Calculations on a sheet of MoReSe₄ (uniaxial Δa/a0 = +1%, with a the shortest lattice vector) with r2SCAN meta-GGA yield a transverse in-plane strain ε_trans of -0.164 %.
Calculations on GeSi₆C₃ [R3m] (P = 1.5 GPa) with rev-vdW-DF2 yield a cell volume per atom of 14 Å3/atom.
Calculations on U2AsN2 [P-3m1] with r2SCAN meta-GGA yield a net spin moment of 0.6 μB/atom.
With BEEF-vdW, we obtain for RbCN [R3m] (cell parameters taken from KCN) an electron band mass of 0.89 m_0.
Calculations on C15 UAl₂ with r2SCAN meta-GGA yield a net spin moment of 1.0 μB/atom.
With DFT-LDA, we obtain for Ti₂ZrSe₅Te [P3m1] (biaxially strained by -1.5% in the (0001) plane) a N(E) within ~0.2 eV of EF of 0.300 states/eV per atom.
With DFT (PBEsol), we obtain for Y₃Pd₂Mg [P4/mmm] (cell parameters taken from Y₃Pd₂Al) a N(E) within ~0.2 eV of EF of 0.740 states/eV per atom.
Calculations on PdTe [F-43m] with MS2 yield a cell volume per atom of 26 Å3/atom. Experimentally, PdTe (P63/mmc) has a volume of 21.17 Å³/atom (diffraction).
Calculations on C4H9NS3 [P212121] with DD-PBE0 yield a calculated lowest direct bandgap of 3.912 eV.
With r²SCAN+rVV10, we obtain for C22H10Cl4N2 [P-1] (at 2 GPa) a calculated lowest direct bandgap of 1.438 eV.
Calculations on L12 Fe3Ga [Pm-3m] (-2.25% uniaxial strain along [111]) with r²SCAN+SOC yield a net spin moment of 1.8 μB/atom.
Calculations on MnFe [P-6m2] (P-6m2 order with 56% unlike pairs) with HISS yield a calculated bandgap of 0.0 eV.
Calculations on MgReF6 [R-3] (at 10 GPa) with TASK yield a max. atomic spin moment ms of 2.808 Bohr magnetons.
With r2SCAN meta-GGA, we obtain for NiCuAl [Imma] (at 1.5 GPa) a cell volume per atom of 12 Å3/atom.
Calculations on HoGa₂ [Fd-3m] with MACE-MPA-0 (machine-learned potential) yield a G_VRH of 41.27 GPa, a polycrystalline Young's modulus (Hill) of 102.5 GPa, an elastic tensor component C11 of 132.6 GPa, an elastic tensor component C12 of 32.89 GPa, an elastic tensor component C44 of 36.37 GPa and a ν (Hill average) of 0.242.
With DFT (PBEsol), we obtain for Ir₂Ni [P-3m1] an optical reflectivity at a wavelength of 589 nm of 75.89 %, a real part of the complex refractive index at 589 nm of 2.433, an optical constant k at λ = 589 nm of 5.347, a real part of the complex refractive index at 193 nm of 1.084 and an optical constant k at λ = 193 nm of 1.765.
With r²SCANh, we obtain for Sr2AlNbO6 [Fm-3m] a calculated bandgap of 4.4 eV.
Calculations on Co₂IrPd [P2₁/m] with PET-OMat-S (machine-learned potential) yield a formation enthalpy of 0.1 eV atom⁻¹.
With r2SCAN meta-GGA, we obtain for KPdF₆ [R-3m] (-3.6% uniaxial deformation along [1-100]) a N(E) within ~0.2 eV of EF of 1.035 states/eV per atom, a ΔE vs. the undeformed cell of 3.394 meV/atom and a uniaxial tensile stress (negative in compression) of -2.063 GPa.
Calculations on gamma-Li₃PO₄ with r2SCAN meta-GGA (remark: without LO-TO splitting) yield a highest Γ-point phonon frequency of 1150 1/cm. Measurements on it find a highest zone-centre phonon of 1153 cm⁻¹ (powder, infrared absorption).
With rVV10, we obtain for Ga₂SSe₂ [R3m] a formation enthalpy of -0.5 eV atom⁻¹.
With PET-OMat-S (machine-learned potential), we obtain for HgZn₂Cd₂STe₄ [P1] (P1 configuration, 56% heteroatomic pairs) a G_VRH of 17.33 GPa, a polycrystalline Young's modulus (Hill) of 45.43 GPa, a max. Γ phonon freq. (computed cell) of 261.0 1/cm, a configurational energy (C2 ordering taken as zero) of 3.552 meV/atom, a ν (Hill average) of 0.311 and a polycrystalline longitudinal elastic wave velocity vl of 3.291 km/s.
Calculations on KCoNiF6 [Imma] with PBE+U yield a cell volume per atom of 15 Å3/atom.
With OFR2, we obtain for CrVZrN₃ [P3m1] (ε_biax = +1.5% in the (0001) plane, all other strains zero) (remark: doubtful) a net spin moment of 0.2 μB/atom.
With DFT-LDA, we obtain for CdGaSbS [R3m] (+1.5% biaxial strain in the (11-20) plane) a calculated bandgap of 0.0 eV.
With rev-vdW-DF2, we obtain for Zr₄S₄Se₃Te [P3m1] a formation enthalpy of -1.5 eV atom⁻¹.
With DFT (PBEsol), we obtain for SrMnIrAs₂ [F222] (+1.6% uniaxial deformation along [001]) a longest Ir bond length in the first coordination shell of 2.440 Å and a mean transverse strain ε_trans of -0.506 %.
Calculations on Zr2V3Cu [R-3m] with PET-OMat-S (machine-learned potential) yield a cell volume per atom of 16 Å3/atom.
With HSE06 hybrid DFT, we obtain for C₁₂H₃₆Br₂P₄Tc [I-42m] a net spin moment of 0.0 μB/atom.
With SOGGA, we obtain for La₃LuRu₄Sn₂ [Amm2] a calculated bandgap of 0.0 eV.
Calculations on ScInTe₃ [Cmc2₁] (-4.5% uniaxial deformation along [100]) with MACE-MPA-0+D3(BJ) (machine-learned potential) yield a ΔE vs. the undeformed cell of 9.408 meV/atom and a uniaxial tensile stress (negative in compression) of -2.075 GPa.
Calculations on Pd₆AuCu₂Sn₃ [Pmmm] (biaxially strained by -0.75% in the (010) plane) with SevenNet-0 (machine-learned potential) (remark: without LO-TO splitting) yield a highest Γ-point phonon frequency of 164 1/cm.